Simulation summary

We ran PW91 on iron oxyfluoride (FeOF) (Pmn2₁) and found that its maximum local spin moment is 3.477 Bohr magnetons. Measurements on FeOF (tetragonal, P42/mnm) find an ordered moment of 4.8 μB (for Fe, neutron diffraction).
When K6Au2Si5Ge3 (Pm) is calculated with GGA-PBEsol, the electron effective mass is 0.67 mₑ.
We ran PBE+D3(BJ) on a two-dimensional structure of tantalum disulfide (TaS₂) (R-3m) (number of layers: 3) and found that its E_vac − E_F is 5.1 eV. As measured, TaS2 (P63/mmc) has a work function of 5.6 eV.
When a neutral vacancy on the O sublattice (VO) (next to 4 Mg and 2 Zn) in Zn₂Mg₅O₇ (C2/m) (56-atom simulation cell, with respect to the elemental phases) is calculated with r²SCAN+D3(BJ)-ATM, the E_form is 6.2 eV.
When the AlInCu₂O₄(10-10) surface (P-3m1) (8.1-Å-thick slab) is calculated with SevenNet-l3i5 (machine-learned potential), the surface energy γ is 0.5 J/m2.
When P at the Se position (PSe) in ordered ReS₁.₅Se₀.₅ (Pm) (1 out of 4) is calculated with PBE+D3(BJ), the ΔE_sub is 0.2 eV.
When neutral antisite As on the P sublattice (AsP) in AlGa₂PAs₂ (I-4m2) (30-atom simulation cell, with respect to the elemental phases) is calculated with LDA (remark: doubtful: it includes the strain energy of another functional's geometry), the E_form is 0.1 eV.
We ran r²SCAN on In₂AgLi₂ (R3m) and found that its heat of formation is -0.3 eV atom⁻¹.